Calculated properties

At the r2SCAN+rVV10 level, SrMg5In2 in Immm shows a V/N of 26.4 A^3/atom. At the optB86b-vdW level, TaOI2 in C2/m shows a V/N of 26.9 A^3/atom. When it is measured, the volume is 26.61 Å³/atom (293 K, diffraction).